formula & space group & case & functional & remark & result & observed \\
\hline
InNiAu₂ & Pmmm & - & PBEsol & without LO-TO splitting & highest optical phonon frequency at Γ 175 cm-1 & - \\
AlBaBO₃F₂ & P6̄2c & uniaxial [0001] strain of +1.5% & WC & - & theoretical minimum direct energy gap 6.361 eV & unstrained AlBaBO3F2 (P-62c): optical gap 7.52 eV (UV absorption edge) \\
GaIn₃ & Cmmm & P = 1 GPa & LDA & doubtful & avg. Fermi velocity vF 11.10 10⁵ m/s & - \\
antimony trisulfide & - & two-dimensional (2D) nanosheet & LDA & - & me* 0.20 mₑ & - \\
Ta8Nb2C5 & C2/m & - & PBEsol & - & bulk modulus B 265 GPa & - \\
Al₂In₄P₅Sb & Pm & uniaxial [001] strain of -1.5% & PBE+D3(BJ) & - & hole conductivity effective mass (directional harmonic mean) 0.183 mₑ; strain energy per atom 1.857 meV atom⁻¹; applied uniaxial stress (σ > 0 for tension) -1.605 GPa & - \\
TaZrGe₂Si₂ & C2 & - & PBEsol & - & formation energy from the elements -0.52 eV atom⁻¹ & - \\
YScIn2N4 & Fmmm & - & vdW-DF & - & theoretical bandgap energy 0.97 eV & - \\
Cu₂NF & P4̄m2 & +3% equibiaxial strain in (001) & PBE & - & volume 12.6 A^3/atom & - \\
zinc-blende cadmium oxide & - & - & LDA & - & formation energy from the elements -1.17 eV atom⁻¹ & CdO (monteponite, Fm-3m): formation enthalpy -258.2 kJ/mol, or -1.338 eV/atom \\
Pt3GeSi & Cmcm & -3% biaxial strain in the (001) plane & MACE-MPA-0 (machine-learned potential) & - & volume 15.4 A^3/atom & - \\
WSTe & Pm & uniaxial [010] strain of -1% & PBE+D3(BJ) & - & average DOS within approximately ±0.4 eV of the Fermi level 0.306 states/eV per atom; strain energy per atom 0.990 meV atom⁻¹; applied uniaxial stress (σ > 0 for tension) -1.377 GPa & - \\
SiO2 & C2 & - & PBEsol & - & shortest center-to-vertex distance in the O coordination polyhedron 1.620 Å; maximum first-shell bond length around oxygen 1.652 Å & - \\
AlScMgO₄ & R3m & +0.5% equibiaxial strain in (0001) & MACE-MPA-0 (machine-learned potential) & - & strain energy per atom 0.524 meV atom⁻¹; ⟨σ∥⟩ (tension positive) 1.499 GPa & - \\
Ru₂PbSrO₆ & I4̄2m & - & r²SCAN & doubtful: it includes the strain energy of another functional's geometry & formation energy from the elements -1.63 eV atom⁻¹ & - \\
CoCu₂Ag & P6̄m2 & at the lattice parameters of AgCu₂Al & PBEsol & - & average DOS within approximately ±0.2 eV of the Fermi level 0.789 states/eV per atom; avg. Fermi velocity vF 3.741 10⁵ m/s; spin polarization near the Fermi level -57.00 %; highest spin magnetic moment among all atomic sites 1.693 μ_B; polarization-averaged intraband plasma energy 6.238 eV; ħω_p,ab 6.204 eV & - \\
SrZrO3 & Pnma & - & r²SCAN & - & me* 0.69 mₑ & - \\
Mo₂W & P3̄m1 & uniaxial [0001] strain of +1.5% & EAM (force field) & - & lowest optical-branch frequency at the BZ center (negative for an imaginary mode) 160.9 cm-1 & - \\
zinc-blende AlP & F-43m & -2.4% biaxial strain in the (110) plane & SevenNet-l3i5+D3(BJ) (machine-learned potential) & - & volume 19.6 A^3/atom & - \\
potassium hexachlorostannate & Fm3̄m & uniaxial [110] strain of +1.2% & r²SCAN & - & me* 0.41 mₑ & - \\
ZnTiI6 & R-3 & - & LDA & - & hole conductivity effective mass (directional harmonic mean) 0.320 mₑ & - \\
MoNbS₃Se & P3m1 & - & LDA & doubtful: it includes the strain energy of another functional's geometry & formation energy from the elements -1.12 eV atom⁻¹ & - \\
AuTeI & P2₁/c & +1.5% equibiaxial strain in (010) & PBE+D3(BJ) & - & theoretical bandgap energy 0.92 eV & unstrained AuTeI (P21/c): optical gap 0.9 eV (approximate value, spectral reflectance) \\
Cr₂Nb₂CN & P4mm & +3% uniaxial deformation along [100], cell otherwise fixed & r2SCAN+rVV10 & - & theoretical bandgap energy 0.00 eV & - \\